Calculations on rhombohedral InGaZnO₄ (indium gallium zinc oxide) [R3m, rhombohedral] (uniaxial strain ε = +1% along [0001]) with r²SCAN yield a lowest zone-centre optic mode frequency (negative when imaginary) of 89.63 cm^-1, an average lattice thermal conductivity at 300 K of 22.30 W/mK, a phonon thermal conductivity perpendicular to the c-axis at 300 K of 24.93 W/mK, a c-axis phonon thermal conductivity κph at T = 300 K of 17.03 W/mK and a lattice thermal conductivity (κxx + κyy + κzz)/3 at 300 K with one isotope per element of 22.77 W/mK.
With SevenNet-l3i5 (machine-learned potential), we obtain for K2NiF4-type Ba₂RuO₄ [I4/mmm, tetragonal] a mean atomic volume of 15.9 Å³ per atom.
With GGA-PBEsol, we obtain for monoclinic KRbMg₃GeP₄ [P2, monoclinic] a heat of formation of -0.51 eV per atom.
Calculations on tetragonal Y₄Ir₃Pd [P4/mmm, tetragonal] with PET-OMat-S (machine-learned potential) (remark: without LO-TO splitting) yield a highest Γ-point phonon frequency of 212 cm^-1.
With r²SCAN, we obtain for D03 Mn₃Ga [Fm-3m, cubic] (remark: not the ground state; doubtful) a N(E) within ~0.2 eV of EF of 0.569 states/eV per atom, a degree of spin polarisation around EF of 26.41 % and a maximum local spin moment of 3.427 μB. As measured, Mn3Ga (D0_22, I4/mmm) has an ordered moment of 3.29 μB (for Mn, 2b site, total magnitude, tilted 21 deg from c-axis, neutron diffraction).
Calculations on triclinic Cd₂Hg₄Te₃SSe₂ [P1, triclinic] with r²SCAN yield a heat of formation of -0.36 eV per atom.
With GGA-PBEsol, we obtain for hexagonal ScPdGe [P-62m, hexagonal] a volumetric mass density of 7.425 g/cm3, a mean NN distance of 2.631 angstrom, a unit-cell parameter a of 6.653 angstrom, a c of 3.920 angstrom and an average Sc-site bond length (11 nearest neighbors) of 2.946 angstrom. In experiments on it, a = 6.708 Å (Guinier powder X-ray diffraction).
With LDA, we obtain for monoclinic KHBrI [Pm, monoclinic] a hole conductivity effective mass (directional harmonic mean) of 0.553 m_0.